{"formula": "orthorhombic CoSe2", "sg": "Pnnm, no. 58", "xc": "a Pourbaix diagram (r2SCAN, with tabulated energies of ions and oxides)", "max. dissolved or volatilized atom fraction (O and H not counted, pH 0, E = −0.2 to 0.2 V) [%]": 100, "PBR based on oxygen-containing solid products at the largest decomposition driving force (pH 0, −0.2 to 0.2 V)": 0.00, "worst-case Pourbaix instability (pH = 0, E = −0.2 to 0.2 V) [eV/atom]": 0.22}